First-principles data

Within DFT-r2SCAN, Mn3RhC [Pm-3m] is found to have a formation energy per atom of -0.2 eV/atom. Pb$_{2}$GeTe$_{3}$ [P3m1] was studied in r2SCAN+rVV10, where its net spin moment equals 0.0 μ_B/atom. MnMg2CaH8 [P-3m1, trigonal] was studied in DFT-r2SCAN (remark: the magnetic order is undecided), where its net spin moment equals 0.0 μ_B/atom. Ag$_{3}$V$_{2}$F$_{14}$ [P3] was studied in r2SCAN+U (remark: the magnetic order is undecided), where its net spin moment equals 0.1 μ_B/atom. Within DFT-r2SCAN, NaPt3B [P6/mmm] is found to have a B$_{0}$ of 173 GPa. Within r2SCAN+rVV10, NaMnSe2 [Pm] is found to have a net spin moment of 0.0 μ_B/atom. Within r2SCAN+rVV10, BiCdS2Br [C2/m] is found to have a mean atomic volume of 25 Å³ per atom. When BiCdS2Br (C2/m) is measured, the volume is 24.94 Å³/atom (293 K, diffraction). Within r2SCAN+rVV10, Na$_{3}$AuSe$_{2}$ [R$\bar{3}$c] is found to have a mean atomic volume of 25 Å³ per atom.